DFT results

SnGeO4 (space group P-421m) / HISS / calculated E_g^dir: 4.589 eV
Hf2N2S (space group Immm), -1.2% [010] uniaxial strain / PET-OMat-S (machine-learned potential) / average volume per atom: 16.7 Å³/atom
Ta3NbGa2B2 (space group Cm) / DFT (r2SCAN) / average distance from Ta to its 3 nearest neighbors: 2.225 angstrom / average distance from Nb to its 3 nearest neighbors: 2.216 angstrom
Pb3ZnS2Se2 (space group R3m) / SevenNet-0 (machine-learned potential) / softest optical mode frequency at q = 0 (negative if unstable): -32.62 cm-1
Mg3In2O6 (space group R3m) / DFT (r2SCAN) / formation energy per atom: -2.33 eV/atom
2H-NbS2 (space group P63/mmc), +1% uniaxial strain along [11-20] / HSE06+D3(BJ) / calculated energy gap: 0.00 eV [observed: unstrained NbS2 (P63/mmc): band gap = 0 eV (a metal, no gap)]
Ag3AsSe4 (space group P-43m) / DFT-PBEsol (remark: without LO-TO splitting) / highest-frequency Γ mode without LO–TO splitting: 220 cm-1
RbNaMgZnAs2 (space group Pmm2) / vdW-DF2 / average volume per atom: 27.9 Å³/atom
Sc4AuGa3 (space group P4/mmm) / DFT (r2SCAN) / average volume per atom: 19.0 Å³/atom
W2Mo (space group P4/mmm) / DFT-PBEsol / electrical resistivity at 300 K: 5.8 μΩ·cm
Zr3S4Te2 (space group P3m1), -3% equibiaxial strain in (0001) / HSE06+D3(BJ) / average volume per atom: 22.4 Å³/atom
MgZn2WO6 (space group R3) / PET-OMat-S (machine-learned potential) (remark: without LO-TO splitting) / highest-frequency Γ mode without LO–TO splitting: 775 cm-1
Pd2SiGeS6 (space group Cm) / r2SCAN+rVV10 / ρ_calc: 3.985 g/cm³ / mean nearest-neighbour distance: 2.215 angstrom / lattice parameter along the a axis: 14.10 angstrom / unit-cell edge length b: 3.433 angstrom / cell length c: 9.090 angstrom / ∠(a, c) of the conventional cell: 106.7 deg
NbSi (space group P213) / DFT (LDA) (remark: doubtful: it includes the strain energy of another functional's geometry) / formation energy per atom: -0.51 eV/atom
CsRbLi4BiSb (space group Pmm2) / hybrid DFT (HSE06) / calculated energy gap: 0.99 eV
LiYS2 (space group R-3m) / SCAN / average volume per atom: 20.2 Å³/atom
LiSeAsS (space group Pm) / DFT (r2SCAN) / Θ_D (elastic): 278.4 K
GaNbO4 (space group P2/c) / r2SCAN+rVV10 / energy difference ΔE with respect to the C2/m phase: -21.46 meV/atom
cubic cesium silver bismuth bromide, P = 6 GPa / BLYP / average volume per atom: 33.3 Å³/atom
gallium tantalate (space group Cmmm), under uniaxial strain of +3% in the [010] direction, other dimensions fixed / DFT-PBEsol / strain-induced change in total energy: 7.032 meV/atom / σ (uniaxial, tension positive): 6.770 GPa
Sc2RuIr (space group P4/mmm) / AM05 / formation energy per atom: -0.73 eV/atom
Al7P3As4 (space group R3m) / PET-OMAD-S (machine-learned potential) / formation energy per atom: -0.48 eV/atom
KLi2Bi (space group R-3m) / DFT-PBEsol / average volume per atom: 28.6 Å³/atom
ordered Si0.5Ge0.5 (space group Imm2), (001)-plane biaxial strain: -2.4%, cell clamped out of plane / GFN1-xTB (tight binding) (remark: without LO-TO splitting) / highest-frequency Γ mode without LO–TO splitting: 422 cm-1 [observed: Si0.5Ge0.5 (diamond-type random alloy, Fd-3m): highest zone-centre phonon = 490 cm⁻¹ (film, 300 K, Raman scattering)]
AgCu (space group P63/mmc) / TM / D(E) averaged from about 0.2 eV below to about 0.2 eV above E_F: 0.266 states/eV per atom / average Fermi velocity: 7.890 10⁵ m/s
PbBi2S4 (space group R-3m) / rVV10 / softest optical mode frequency at q = 0 (negative if unstable): 30.69 cm-1
Ga2Al2PBi3 (space group P3m1) / DFT-PBEsol / formation energy per atom: 0.01 eV/atom
scheelite strontium tungstate, +0.75% [110] uniaxial strain / HISS / calculated E_g^dir: 6.840 eV
InBPAs (space group P3m1) / HLE17 (remark: doubtful: the gap is so narrow that the bands may be crossed or inverted) / calculated E_g^dir: 0.030 eV
In3PAs2 (space group I4/mmm) / DFT-PBEsol / elastic tensor component C33: 162.1 GPa / elastic tensor component C44: 20.42 GPa / ν_H: 0.306 / v_L (polycrystal): 4.252 km s⁻¹ / aggregate shear-wave velocity V_S: 2.247 km s⁻¹ / Θ_D (elastic): 267.5 K
Ru2CuAl3 (space group Cmmm), P = 2.5 GPa / r2SCAN+SOC / calculated energy gap: 0.00 eV
ordered Sn0.125Si0.875 (space group R3m) / DFT-PBEsol (remark: without LO-TO splitting) / highest-frequency Γ mode without LO–TO splitting: 488 cm-1